Calculated properties

MgCdZn$_{2}$S$_{4}$ in I$\bar{4}$2m, no. 121, -1.5% uniaxial strain along [110]; r2SCAN; volume: 21.6 Å3/atom
K$_{2}$LiYI$_{6}$ in Fm$\bar{3}$m, no. 225; HSE06; volume: 42.2 Å3/atom
CrIr$_{3}$ in Pm$\bar{3}$m, no. 221, +3% uniaxial strain along [111]; r2SCAN; volume: 14.1 Å3/atom
Ba$_{2}$PCl in R$\bar{3}$m, no. 166; r2SCAN; volume: 35.5 Å3/atom; vs measured: volume 35.15 Å³/atom (diffraction)
InGaAl2B2Sb6 in Cm, #8; r2SCAN; volume: 26.5 Å3/atom
Pb$_{2}$GeSn in P3m1, no. 156; PET-OMAD-S (machine-learned potential); volume: 34.9 Å3/atom
PdNiO$_{2}$ in R$\bar{3}$m, no. 166, +1% biaxial strain in the (0001) plane; r2SCAN+SOC; volume: 10.7 Å3/atom
tetragonal KNbO$_{3}$; r2SCAN; volume: 13.0 Å3/atom; vs measured: volume 12.98 Å³/atom (diffraction)